1. SnGe in P63mc: MACE-MPA-0 (machine-learned potential) c44 20.57 GPa
2. GaInTe₃ in No. 155: DFT-PBE (remark: doubtful) electronic density of states near the Fermi level (within about 0.2 eV) 0.079 states/eV per atom
3. Br₃Ca₄ISi in No. 215: PET-OMat-S (machine-learned potential) E_f -1.24 eV per atom
4. F₄KMnNa in No. 107: PBEsol+U harmonic mean of the directional hole effective masses 1.099 m0, largest local spin magnetic moment μ_spin 4.633 Bohr magnetons
5. NbN in Fm-3m: TPSS V/N 10.8 Å³ per atom [experiment: volume = 10.47 Å³/atom (diffraction)]
6. Ag₂AuBr₃ in No. 164: DFT-PBEsol E_f -0.19 eV per atom
7. PbCdSeTe in R3m: rVV10 K0 23 GPa
8. Li2TaNbO6 in R-3: DFT-PBE unit-cell parameter a 5.208 Å, c-axis length 13.85 Å, volumetric mass density 5.875 g/cm3, mean nearest-neighbour distance 1.998 Å, shortest O nearest-neighbour distance 1.996 Å, maximum distance from O to its first-shell neighbors 2.006 Å